Simulation summary

* SnGe$_{2}$Se$_{6}$ (C2/c): PBEsol (remark: doubtful) mean electronic dielectric constant ε$_{∞}$ 9.255, polarization-averaged long-wavelength refractive index 3.042
* VReS3Te (P3m1), at the lattice parameters of MoReS3Te: PBEsol+SOC magnetization M 0.06 μB/atom
* Pb$_{2}$O$_{3}$ (P2$_{1}$/c), uniaxial strain ∥ [100]: +3%: r²SCAN average volume per atom 15.9 Å^3/atom [experimental value: unstrained Pb2O3 (P21/c): volume = 15.28 Å³/atom (diffraction)]
* Y2Co3RuP4 (C222): PBEsol+DMFT largest persistent d-electron local moment in the paramagnet 0.337 μB, highest instantaneous on-site magnetic moment of the d electrons 1.435 μB, ratio of the quasiparticle effective mass to the band mass 1.458
* Sn3Si2Ge (Imm2): r²SCAN average volume per atom 27.5 Å^3/atom
* NaAgF$_{2}$ (P6$_{3}$/mmc): r²SCAN median of the optical transition energies 9.720 eV
* Sr$_{2}$AuBiO$_{6}$ (C2/m), ε$_{biax}$ = +1.6% in the (010) plane, all other strains zero: r²SCAN (remark: without LO-TO splitting) highest phonon wavenumber at q = 0 (without LO–TO splitting) 652 cm⁻¹
* Tl2ZrCl4IBr (Cm), +4.5% biaxial strain in the (001) plane, other dimensions held: PBEsol mean electronic dielectric constant ε$_{∞}$ 4.126, polarization-averaged long-wavelength refractive index 2.031
* TeAsCl (P63mc): PET-MAD-S 1.6+D3(BJ) (machine-learned potential) VRH shear modulus G 18.71 GPa, Hill-averaged Young's modulus 46.23 GPa, C$_{11}$ 65.81 GPa, C$_{12}$ 23.00 GPa, C$_{13}$ 15.19 GPa, C$_{33}$ 36.96 GPa
* Cu$_{3}$Ni$_{3}$Sn$_{2}$ (Fmmm), ε$_{biax}$ = +3% in the (100) plane, all other strains zero: PBEsol calculated bandgap energy 0.00 eV
* Ga$_{3}$BN$_{2}$P$_{2}$ (Pm): PBEsol B$_{0}$ 135 GPa
* ordered Sr$_{0.5}$Ca$_{0.5}$O (I4$_{1}$/amd): MACE-MPA-0 (machine-learned potential) average volume per atom 15.9 Å^3/atom
* CoAuNi (I4mm): HSE06 (remark: doubtful: the cell isn't fully relaxed) formation energy per atom -0.02 eV per atom
* TiTaAl$_{2}$ (Cmmm): HSE06 lowest optical phonon frequency at Γ (imaginary shown as negative) 131.7 cm⁻¹
* TaTiW3 (I4mm): HSE06 (remark: doubtful: it includes the strain energy of another functional's geometry) formation energy per atom -0.01 eV per atom
* InMnP (P4/nmm), keeping the MgMnP lattice: r²SCAN near-Fermi-level density of states (DOS, window half-width ≈ 0.2 eV) 0.571 states/eV per atom, spin polarization near E$_{F}$ -18.09 %, maximum site-projected spin moment 1.357 μB